Calculated properties

Sn3GeO8 (C2/m) by SCAN -> calculated band gap 1.6 eV
Tl2SnCl6 (No. 225), (111) surface plane, 11.9 Å film by GLLB-SC -> calculated band gap 4.7 eV
Co3NiGeSi3 (No. 6) by r²SCAN -> calculated band gap 0.0 eV
Cu2GaBS4 (I-4), (100) surface, 12.7 Å film by GGA-PBE -> calculated band gap 1.2 eV
ordered W0.5Mo0.5O3 (No. 31), free-standing 2D crystal, 2 layers by HSE06@PBE -> calculated band gap 2.8 eV
VCr2AlO6 (R3) by HSEsol (remark: not the ground state) -> calculated band gap 3.1 eV
ordered Sb2Se0.5Te2.5 (No. 12), (010) surface plane, 6.3 Å film by MS2 -> calculated band gap 0.0 eV
GeI2, free-standing 2D crystal by r²SCAN -> calculated band gap 2.4 eV
ZnSiN2 (No. 156), (11-20) surface plane, 7.6 Å film by HSE06@PBE -> calculated band gap 2.5 eV
Zr2Ag (No. 139), (001) surface plane, 6.1 Å film by GGA-PBE -> calculated band gap 0.0 eV
Ge3N4 (I-43d) by GGA-PBEsol -> calculated band gap 1.8 eV
GeSi4C (No. 156), (11-20) surface plane, 7.2 Å film by GGA-PBE -> calculated band gap 0.0 eV
chalcopyrite AgGaS2 (I-42d), (110) surface, 4.0 Å film by HSE06@PBE -> calculated band gap 3.6 eV; vs measured: bulk AgGaS2 (chalcopyrite, I-42d): band gap 2.55 eV
alpha-V2O5 (No. 59), free-standing 2D crystal, 2 layers by HSE -> calculated band gap 3.4 eV; vs measured: bulk V2O5 (orthorhombic layered (Pmmn)): optical gap 2.38 eV (optical reflectance)
ZnO (No. 216), (110) surface plane, 9.7 Å film by AM05 -> calculated band gap 1.2 eV; vs measured: bulk ZnO (zinc blende, F-43m): band gap 3.27 eV
Sc2Ni2Sn (P4/mbm), (100) surface, 7.0 Å film by r²SCAN -> calculated band gap 0.0 eV
molybdite (MoO3), free-standing 2D crystal, 1 layer by rev-vdW-DF2 -> calculated band gap 1.7 eV; vs measured: bulk MoO3 (orthorhombic alpha-MoO3, Pnma): band gap 3.2 eV
InBi (P4/nmm), (100) surface, 14.7 Å film by PW91 -> calculated band gap 0.0 eV
orthorhombic Ag3Sn, (100) surface plane, 9.5 Å film by GGA-PBEsol -> calculated band gap 0.0 eV; vs measured: bulk Ag3Sn (Pmmn): band gap 0 eV (a metal, no gap)
SnSiO4 (Pmmm) by HSEsol -> calculated band gap 3.5 eV
ordered InTe0.5Se0.5 (No. 160) by HSE -> calculated band gap 0.7 eV
NbMo2 (Fmmm), (100) surface, 8.0 Å film by GGA-PBE -> calculated band gap 0.0 eV
ordered Sc0.75Al0.25N (No. 12), (010) surface plane, 4.6 Å film by HSEsol -> calculated band gap 1.2 eV
Ge2N2O (No. 36) by HSE06@PBE -> calculated band gap 4.0 eV
ZnSe, (110) slab, about 12 Å thick, with O for the outermost Se by HSE06@PBE -> calculated band gap 1.4 eV
MgO, (110) slab, about 7 Å thick by RPBE -> calculated band gap 1.8 eV
LaSe, (001) film, about 9 Å thick, with Sc for the outermost La by GGA-PBE -> calculated band gap 0.0 eV
t-ZrO2, (100) surface plane, 7.2 Å film by HSE06@PBE -> calculated band gap 5.3 eV; vs measured: bulk ZrO2 (tetragonal, P42/nmc): band gap 5.8 eV
SiTe2 (No. 164) by PBE+D3(BJ) -> calculated band gap 0.0 eV
diamond cubic Si, (110) surface plane, 3.8 Å film, hydrogen-capped by GGA-PBE -> calculated band gap 2.1 eV; vs measured: bulk Si (diamond cubic, Fd-3m): band gap 1.12 eV (300 K, absorptance spectroscopy with Tauc analysis)
WGeSi (P4/mmm) by GGA-PBE -> calculated band gap 0.0 eV
Ge3C (No. 160), (11-20) surface plane, 3.6 Å film by r²SCAN -> calculated band gap 0.6 eV